DFT results

With PBEsol, we obtain for a sheet of Re2SSe3 (remark: doubtful) a work function of 4.19 eV. In the lab, CaF2 (Fm-3m) shows a volume of 13.59 Å³/atom (diffraction). Calculations on CaF₂ (calcium fluoride) in #225 with LDA yield a volume of 12.6 Å³/atom. Calculations on CdI2-type HfSe₂ (applied [112̄0]–[0001] shear of +3%) with optB88-vdW yield an energy relative to the unstrained cell of 0.739 meV/atom and a shear stress of 0.315 GPa. Calculations on KLiMn₃O₆ (potassium lithium manganese oxide) in #5 (pressurized to 4 GPa) with PBEsol yield a net moment of 0.27 μB/atom. Calculations on ordered MoS₁.₅Se₀.₅ in #31 (under biaxial strain of -3% in the (010) plane) with PBE+D3(BJ) yield a longest distance from Mo to its first shell of neighbours of 2.508 Å and a strain normal to the (010) plane of 1.127 %. With HSEsol, we obtain for ScTaO4 in P-4m2 (on the lattice of YTaO4) a computed smallest direct gap of 4.074 eV. Calculations on PbCuTe₂ (lead copper telluride) in #123 with LDA yield a density of states within about 0.2 eV of the Fermi level of 0.628 states/eV per atom. Calculations on willemite-II Si₃N₄ in #220 with LDA (remark: doubtful: it includes the strain energy of another functional's geometry) yield an energy relative to the P63/m structure of 79.61 meV/atom. Calculations on HfPtSi in F-43m (+2% biaxial strain in the (110) plane, other dimensions held) with PBE yield a lowest optical phonon at the zone centre (negative if imaginary) of 161.3 cm⁻¹, a mean electronic relative permittivity of 16.19 and a long-wavelength refractive index (mean over directions) of 4.024. With SevenNet-0 (machine-learned potential), we obtain for a 2D sheet of GeS (uniaxially strained by +1.5% along a shortest lattice vector) a lowest optical phonon at the zone centre (negative if imaginary) of 59.21 cm⁻¹. With r²SCAN+SOC, we obtain for zinc-blende Si₀.₅Ge₀.₅ in #216 (remark: doubtful: it includes the strain energy of another functional's geometry) an energy relative to the R-3m structure of 6.91 meV/atom. With MACE-MPA-0 (machine-learned potential), we obtain for Cd₃MnAs₂I₂ in #156 a volume of 33.8 Å³/atom. With MACE-MPA-0 (machine-learned potential), we obtain for tetragonal BaFe₂As₂ (under biaxial strain of -1.5% in the (110) plane) an energy relative to the unstrained cell of 4.119 meV/atom and a mean in-plane stress, positive in tension of -2.284 GPa. Calculations on CdSn3O4 in Pm-3m with PET-OMat-S (machine-learned potential) yield a bulk modulus of 90 GPa. Calculations on Ag3Cu2NiPb2 in Amm2 (on the lattice of Ag3Cu2NiSn2) with LDA yield a computed band gap of 0.00 eV. With MACE-MPA-0 (machine-learned potential), we obtain for VWSi₄ (vanadium tungsten silicide) in #22 a lowest optical phonon at the zone centre (negative if imaginary) of 155.8 cm⁻¹. Calculations on MgCu₂ Laves phase (pressurized to 15 GPa) with RPBE yield a lowest optical phonon at the zone centre (negative if imaginary) of 115.3 cm⁻¹. Experiment gives unstrained MgSiN2 (wurtzite-derived orthorhombic, Pna21) a highest zone-centre phonon of 1026 cm⁻¹ (powder, Raman). Calculations on chalcopyrite MgSiN₂ in #122 (under biaxial strain of +1.5% in the (001) plane) with PBE (remark: without LO-TO splitting) yield a top optical phonon of 845 cm-1. With MACE-MPA-0+D3(BJ) (machine-learned potential), we obtain for TlInP₂ (thallium indium phosphide) in #160 (under biaxial strain of -2% in the (112̄0) plane) a lowest optical phonon at the zone centre (negative if imaginary) of 37.84 cm⁻¹. Calculations on MoCrB8 in C2/m (at 9 GPa) with PBE yield a lattice constant a of 7.399 Å, a lattice constant b of 2.872 Å, a lattice constant c of 7.377 Å, a density of 5.021 g/cm³, a mean distance to the nearest neighbour of 1.816 Å and a shortest distance from Mo to its first shell of neighbours of 2.159 Å. With PBEsol+U, we obtain for Bi₂MnAlO₆ (bismuth manganese aluminum oxide) in #123 (pressurized to 8 GPa) (remark: doubtful) a net moment of 0.39 μB/atom. With PET-MAD-S 1.6+D3(BJ) (machine-learned potential), we obtain for AgPO₃ in #227 a longitudinal speed of sound in a polycrystal of 7.470 km/s, a transverse speed of sound in a polycrystal of 3.947 km/s and an elastic Debye temperature of 618.0 K. Calculations on TaWSi₄ (tantalum tungsten silicide) in #65 with PET-MAD-S 1.6 (machine-learned potential) yield a lowest optical phonon at the zone centre (negative if imaginary) of 163.6 cm⁻¹. Calculations on a 2D sheet of MoO₃ (molybdenum oxide) with LAK yield an electron affinity of 6.58 eV.